We ran HSE06@PBE on ZnH2O2 (P-3m1) and found that its calculated bandgap is 4.55 eV.
Experimentally, KCl (Fm-3m) has a band gap of 8.5 eV. When B2 potassium chloride is calculated with PBEsol0, the calculated bandgap is 7.07 eV.